DFT results

When Cs2PaF7 (C2/c) is calculated with PET-MAD-S 1.6 (machine-learned potential), the volume is 18.6 Å³/atom. When Cs2PaF7 (C2/c) is measured, the volume is 18.07 Å³/atom (100 K, diffraction).
We ran DFT (r2SCAN) on the (001) surface of Y2Al3Si2 (C2/m) (6.4 Å film) and found that its calculated band gap is 0.00 eV.
When the eta-AuSn4 (010) surface (Ccce) (17.6 Å thick) is calculated with hybrid DFT (HSE06) (remark: doubtful), the density of states within about 0.2 eV of the Fermi level is 0.434 states/eV per atom.
We ran hybrid DFT (HSE06) on NiSnBi (R-3m) and found that its density of states within about 0.2 eV of the Fermi level is 0.282 states/eV per atom.
We ran DFT-PBEsol on PdCoSb4 (P2_1/c) and found that its density of states within about 0.4 eV of the Fermi level is 0.504 states/eV per atom.
When a sheet of Zr3TaS8 (R-3m) (2L) is calculated with r²SCAN+D3(BJ), the work function is 5.35 eV.
When LiCu3ZrSe4 (P-43m) is calculated with DFT (r2SCAN), the volume is 21.8 Å³/atom.
When Rh substituting for Ta in Ta2Si (I4/mcm) (1 in 16) is calculated with DFT-PBEsol, the density of states within about 0.4 eV of the Fermi level is 0.579 states/eV per atom.
We ran MACE-MPA-0 (machine-learned potential) on the point defect Al_Zn (next to 4 Au and 4 Zn) in ZrAuZn2 (F-43m) (1 of 16 replaced) and found that its substitution energy is -0.12 eV.
When Sc4Ga2AlBN8 (P1) is calculated with DFT-PBEsol, the mean electron mass is 1.03 m_e.
When the rubidium perrhenate (001) surface (I4_1/a) (16.2 Å thick) is calculated with hybrid DFT (HSE06), the calculated smallest direct gap is 5.955 eV.
When the neutral point defect V_Mg in CsMg2Zn2As3 (Pmmm) (32-atom supercell, elemental reference states) is calculated with SevenNet-l3i5 (machine-learned potential), the defect formation energy is 1.77 eV.
We ran DD-RSH-CAM on tantalum mononitride (I4_1md) and found that its calculated widest gap near the Fermi level is 0.902 eV and its calculated gap between filled and empty levels is 0.902 eV. Experimentally, TaN (ε, hexagonal, P-62m) has a band gap of 0 eV (a metal, no gap).
When the NaMn3O6 (010) surface (C2/m) (12.6 Å thick) is calculated with MACE-MPA-0 (machine-learned potential), the surface energy is 1.10 J/m2.
We ran DFT (r2SCAN) on Na substituting for Ba in BaGaBO3F2 (P63/m) (1 in 6) and found that its lattice constant a is 4.892 Å, its lattice constant c is 9.583 Å, its mean distance from the doped site to its 12 nearest neighbours is 2.951 Å and its change in volume per atom is 0.102 %.
We ran DD-r²SCANH on the point defect Sb_Se in Ag3TeSe3Br (R3m) (1 of 12 replaced) and found that its calculated widest gap near the Fermi level is 1.405 eV, its calculated gap between filled and empty levels is 1.405 eV, its net spin moment of the cell is 1 μB and its largest spin moment on one atom is 0.490 μB.
When NiAuAgIn2 (P3m1) is calculated with HSE12, the density of states within about 0.4 eV of the Fermi level is 0.369 states/eV per atom.
We ran DFT (r2SCAN) on the (010) surface of YWN3 (Pmc21) (5.9 Å film) and found that its electron affinity is 3.74 eV.
When Ti substituting for Ir (site 1 of 2) in TaIr (Pmma) (1 in 12) is calculated with DFT (r2SCAN), the substitution energy is 1.40 eV.
We ran WC on the (010) surface of Au2Ag6Sb (Immm) (13.0 Å film) and found that its density of states within about 0.2 eV of the Fermi level is 0.319 states/eV per atom.
We ran DFT (r2SCAN) on Zn3STeSe (Cc) and found that its mean electron mass is 0.14 m_e.
When the point defect Mn_Ge in germanium diselenide (I-42d) (1 of 16 replaced) is calculated with DFT (r2SCAN), the net spin moment of the cell is 3 μB and the largest spin moment on one atom is 3.485 μB.
When Li substituting for Cu in HfCuSn (P31m) (1 in 9) is calculated with r²SCAN+D3(BJ)-ATM+SOC, the density of states within about 0.4 eV of the Fermi level is 0.413 states/eV per atom.
We ran DFT (r2SCAN) on the Hf4NbC2N3 (110) surface (I4mm) (4.5 Å thick) and found that its density of states within about 0.2 eV of the Fermi level is 0.476 states/eV per atom.
We ran DFT-PBEsol on In substituting for Ge in ScZn2Ge (P4/mmm) (1 in 8) and found that its density of states within about 0.4 eV of the Fermi level is 0.307 states/eV per atom.
When HfZrAg2 (P4mm) is calculated with DFT-PBEsol, the density of states within about 0.2 eV of the Fermi level is 0.538 states/eV per atom and the mean Fermi velocity is 4.791 10⁵ m/s.
When AuCuAl (Ama2) is calculated with DFT (r2SCAN) (remark: doubtful), the density of states within about 0.4 eV of the Fermi level is 0.241 states/eV per atom.
We ran DFT-PBEsol on the neutral point defect Mn_Ni (site 1 of 2) in MnNi6Zn (P-6m2) (calculated in a cell of 24 atoms) and found that its mean outward shift of the defect site's first shell of neighbours is 0.013 Å and its largest shift of a host atom is 0.070 Å.
When stannite Cu2HgSnSe4 is calculated with optB88-vdW, the calculated gap between filled and empty levels is 0.000 eV.
When La2Zn3AlGe4 (P-4m2) is calculated with PET-MAD-S 1.6 (machine-learned potential), the shear modulus (Hill average) is 22.10 GPa, the Young's modulus (Hill average) is 60.45 GPa, the elastic constant C11 is 85.94 GPa, the elastic constant C12 is 69.46 GPa, the elastic constant C13 is 65.73 GPa and the elastic constant C33 is 115.2 GPa.
We ran DFT (r2SCAN) on CaNi4Ga8 (C2/m) and found that its lattice constant a is 9.918 Å, its lattice constant b is 8.508 Å and its lattice constant c is 5.111 Å.
When a sheet of CaMgSbI (R-3m) (2L) is calculated with HSE12+SOC, the mean electron mass is 0.25 m_e.